DFT results

Q: What does r2SCAN give for Pb2Zn2S3Se in P3m1?
A: The volume is 27.2 Å³ per atom.

Task: estimate the HSEsol result for the copper mercury lead sulfide Cu2HgPbS4 in I-42m, tetragonal ((001) in-plane biaxial strain of +2%).
Answer: volume 21.7 Å³ per atom

Q: What does r2SCAN give for the zinc gallium nitride ZnGa3N4 in P-43m, cubic?
A: The volume is 11.5 Å³ per atom.

Q: What does r²SCAN+SOC give for Ga4CdP4Se in R3m, rhombohedral (-0.5% uniaxial deformation along [0001])?
A: The volume is 21.6 Å³ per atom.

Q: What does PBEsol give for intermetallic Al5Sn in Cmmm, orthorhombic?
A: The volume is 18.0 Å³ per atom.

Task: estimate the r²SCAN+D3(BJ)-ATM result for NBT (NaBiTi2O6) in P4mm, tetragonal.
Answer: volume 12.4 Å³ per atom

Task: estimate the PBEsol result for MgZn8 in I4/mmm.
Answer: volume 14.7 Å³ per atom

Q: What does GAM give for Ga2Al2P3As in Fmm2, orthorhombic?
A: The volume is 21.5 Å³ per atom.

Task: estimate the r²SCAN+D3(BJ) result for HfV3S3Se5 in Pm.
Answer: volume 20.5 Å³ per atom

Q: What does PBEsol give for TaRh2Zn in I4/mmm?
A: The volume is 14.3 Å³ per atom.

Task: estimate the r2SCAN result for the scandium zinc aluminum oxide ScZnAlO4 in R3m, rhombohedral (+1.2% uniaxial deformation along [0001]).
Answer: volume 10.9 Å³ per atom

Task: estimate the r2SCAN result for intermetallic ZrIr2Pd in P4/mmm, tetragonal.
Answer: volume 15.6 Å³ per atom

Q: What does PBEsol give for Ge5SiN8 in F-43m (+1.5% biaxial strain in the (111) plane)?
A: The volume is 9.9 Å³ per atom.

Task: estimate the LDA result for the cadmium zinc selenide CdZn2Se3 in Imm2, orthorhombic.
Answer: volume 23.6 Å³ per atom

Task: estimate the HSE06 result for GaIn4P3As2 in R3m, rhombohedral.
Answer: volume 25.7 Å³ per atom

Q: What does r²SCAN+D4 give for ordered ZnSe0.8Te0.2 in I-4m2, tetragonal ((100) in-plane biaxial strain of -2%)?
A: The volume is 23.0 Å³ per atom.

Q: What does SevenNet-l3i5 (machine-learned potential) give for intermetallic Rh2CoNi in C2/m, monoclinic?
A: The volume is 12.9 Å³ per atom.

Task: estimate the CHGNet 0.3.0 (machine-learned potential) result for Fe5NiGa2 in I4/mmm (-1% biaxial strain in the (100) plane).
Answer: volume 11.8 Å³ per atom

Task: estimate the r2SCAN result for intermetallic SrAlAgSn2 in I-4m2, tetragonal.
Answer: volume 25.9 Å³ per atom

Task: estimate the CAM-B3LYP result for the silver bismuth fluoride AgBiF4 in I41/amd, tetragonal ((001) in-plane biaxial strain of +0.8%).
Answer: volume 15.5 Å³ per atom

Q: What does r2SCAN give for the magnesium platinum gallium silicide Mg4Pt2GaSi in P-6m2, hexagonal?
A: The volume is 17.3 Å³ per atom.

Task: estimate the PBEsol result for the rubidium gold sulfide RbAu3S2 in P-3m1, trigonal.
Answer: volume 26.8 Å³ per atom

Q: What does LDA give for lead hafnium oxide (PbHfO3) in R3m, rhombohedral ((0001) in-plane biaxial strain of -1.5%)?
A: The volume is 13.5 Å³ per atom.
Experiment gives unstrained PbHfO3 (Pbam) a volume of 14.10 Å³/atom (100 K, diffraction).

Q: What does r²SCAN+SOC give for the zirconium niobium carbide ZrNb3C3 in R3m, rhombohedral?
A: The volume is 13.0 Å³ per atom.

Q: What does WC give for wurtzite gallium(III) nitride in P63mc, hexagonal?
A: The volume is 11.8 Å³ per atom.
When it is measured, the volume is 11.52 Å³/atom (diffraction).

Task: estimate the r2SCAN result for TiPdAu in I4mm (-1% biaxial strain in the (110) plane).
Answer: volume 15.7 Å³ per atom

Q: What does r2SCAN give for ordered Mg0.75Cd0.25As2 in C222, orthorhombic?
A: The volume is 24.5 Å³ per atom.

Q: What does r2SCAN give for intermetallic Nb2V3Al in R-3m, rhombohedral ((11-20) in-plane biaxial strain of +1.2%)?
A: The volume is 15.4 Å³ per atom.

Task: estimate the PBEsol result for Sc3RhZn2 in P4/mmm.
Answer: volume 17.4 Å³ per atom

Task: estimate the r2SCAN result for Sn2Mg2PAs3 in C2, monoclinic.
Answer: volume 27.0 Å³ per atom

Task: estimate the HSE06+D3(BJ) result for Hg2Te2Se3S in Cm, monoclinic.
Answer: volume 25.3 Å³ per atom

Q: What does LDA give for the scandium potassium telluride ScKTe2 in P-421m, tetragonal?
A: The volume is 30.6 Å³ per atom.